{"compound": "orthorhombic Ga2In2SeTe3", "space_group": "Fmm2", "system": "under 1.5 GPa", "method": "MACE-MPA-0 (machine-learned potential)", "volume per atom [A^3/atom]": 29}
{"compound": "orthorhombic Pd (palladium)", "space_group": "Cmcm", "method": "PBEsol", "volume per atom [A^3/atom]": 15, "lab value": "Pd (Fm-3m): volume = 14.71 Å³/atom (diffraction)"}
{"compound": "delafossite-type copper tantalum nitride", "system": "(10-10) in-plane biaxial strain of -0.8%", "method": "PBE", "volume per atom [A^3/atom]": 13, "lab value": "unstrained CuTaN2 (R-3m): volume = 12.38 Å³/atom (293 K, diffraction)"}
{"compound": "ε-Bi2O3", "space_group": "Pccn", "system": "+1% biaxial strain in the (100) plane", "method": "r²SCAN", "volume per atom [A^3/atom]": 18, "lab value": "unstrained Bi2O3 (Pccn): volume = 17.62 Å³/atom (293 K, diffraction)"}
{"compound": "tetragonal CHfNV", "space_group": "P4/mmm", "method": "SevenNet-l3i5 (machine-learned potential)", "volume per atom [A^3/atom]": 11}
{"compound": "rhombohedral GaMgO4Sc", "space_group": "R3m", "system": "ε_[0001] = +3%, uniaxial", "method": "PBE", "volume per atom [A^3/atom]": 12}
{"compound": "tetragonal Li3PS4 (lithium thiophosphate)", "space_group": "I-42m", "system": "under 5 GPa", "method": "r²SCAN", "volume per atom [A^3/atom]": 17}
{"compound": "gallium-I", "system": "(001) in-plane biaxial strain of -1.2%", "method": "SevenNet-0 (machine-learned potential)", "remark": "doubtful: it relaxed to a cell whose proportions differ from the given one's by over 8%", "volume per atom [A^3/atom]": 20, "lab value": "unstrained Ga (Cmce): volume = 19.59 Å³/atom (diffraction)"}
{"compound": "tetragonal Al2Ga", "space_group": "I4/mmm", "system": "under 2.5 GPa", "method": "PBE", "volume per atom [A^3/atom]": 16}
{"compound": "hexagonal CFKO3Sr", "space_group": "P-6m2", "system": "ε_[0001] = -0.75%, uniaxial", "method": "r²SCAN", "volume per atom [A^3/atom]": 16, "lab value": "unstrained CFKO3Sr (P-6m2): volume = 16.07 Å³/atom (293 K, diffraction)"}
{"compound": "pyrochlore silver tantalate", "space_group": "Fd-3m", "method": "PET-MAD-S 1.6+D3(BJ) (machine-learned potential)", "volume per atom [A^3/atom]": 14, "lab value": "AgTaO3 (R3c): volume = 12.10 Å³/atom (diffraction)"}
{"compound": "cubic Ba2BiO6Ta", "space_group": "Fm-3m", "system": "(001) in-plane biaxial strain of -0.8%", "method": "PET-OMAD-S (machine-learned potential)", "volume per atom [A^3/atom]": 16}
{"compound": "Cd2SSe", "space_group": "C2/m", "method": "MACE-MPA-0 (machine-learned potential)", "volume per atom [A^3/atom]": 22}
{"compound": "monoclinic Al8Cu2PtRu", "space_group": "C2", "system": "(001) in-plane biaxial strain of +1%", "method": "PBE", "volume per atom [A^3/atom]": 16}
{"compound": "rhombohedral Mg4Se4SnTe", "space_group": "R3m", "method": "PBE", "volume per atom [A^3/atom]": 23}
{"compound": "rhombohedral NiPd", "space_group": "R-3m", "method": "PET-OMat-S (machine-learned potential)", "volume per atom [A^3/atom]": 13}
{"compound": "SnSi3O8", "space_group": "Cmmm", "system": "+1% biaxial strain in the (001) plane", "method": "PET-OMat-S (machine-learned potential)", "volume per atom [A^3/atom]": 9}
{"compound": "rhombohedral BiO3Ru", "space_group": "R3c", "system": "(0001) in-plane biaxial strain of -3%", "method": "r²SCAN", "volume per atom [A^3/atom]": 12}
{"compound": "orthorhombic F2Ga2HfP4Zr", "space_group": "Imm2", "system": "under 6 GPa", "method": "PBEsol", "volume per atom [A^3/atom]": 18}
{"compound": "rhombohedral AlInSe3", "space_group": "R3c", "method": "MACE-MPA-0 (machine-learned potential)", "volume per atom [A^3/atom]": 23}
{"compound": "tetragonal Hg4PbSe5", "space_group": "I4/mmm", "system": "under 3 GPa", "method": "optB88-vdW", "volume per atom [A^3/atom]": 24}
{"compound": "orthorhombic C5Si4Sn", "space_group": "Imm2", "system": "(001) in-plane biaxial strain of -3%", "method": "GFN1-xTB (tight binding)", "volume per atom [A^3/atom]": 11}
{"compound": "willemite-II silicon nitride", "system": "ε_[111] = +1%, uniaxial", "method": "GFN1-xTB (tight binding)", "volume per atom [A^3/atom]": 10, "lab value": "unstrained Si3N4 (P63/m): volume = 10.40 Å³/atom (295 K, diffraction)"}
{"compound": "orthorhombic B5In3N8", "space_group": "Pmm2", "method": "LDA", "volume per atom [A^3/atom]": 11}
{"compound": "monoclinic Ni5Pd3Si8", "space_group": "Pm", "system": "(010) in-plane biaxial strain of -3%", "method": "MACE-MPA-0 (machine-learned potential)", "volume per atom [A^3/atom]": 13}
{"compound": "hexagonal Co12Mo2NbTa", "space_group": "P-6m2", "system": "(0001) in-plane biaxial strain of -0.5%", "method": "PBE", "volume per atom [A^3/atom]": 12}
{"compound": "trigonal CdS6Zn5", "space_group": "P3m1", "method": "PBEsol+U", "volume per atom [A^3/atom]": 19}
{"compound": "orthorhombic Cu4In3Sn", "space_group": "Pmm2", "system": "ε_[100] = -2%, uniaxial", "method": "PBE", "volume per atom [A^3/atom]": 18}
{"compound": "rhombohedral Al2O6SrTi", "space_group": "R32", "system": "under 1.5 GPa", "method": "vdW-DF", "volume per atom [A^3/atom]": 11}
{"compound": "SnReS4", "space_group": "P-6m2", "method": "r2SCAN+D3(BJ)", "volume per atom [A^3/atom]": 20}
{"compound": "orthorhombic AlCl2 (aluminum dichloride)", "space_group": "Pnna", "method": "r²SCAN", "volume per atom [A^3/atom]": 30}
{"compound": "B8 aluminum arsenide", "method": "MACE-MPA-0 (machine-learned potential)", "volume per atom [A^3/atom]": 19, "lab value": "AlAs (F-43m): volume = 22.67 Å³/atom (diffraction)"}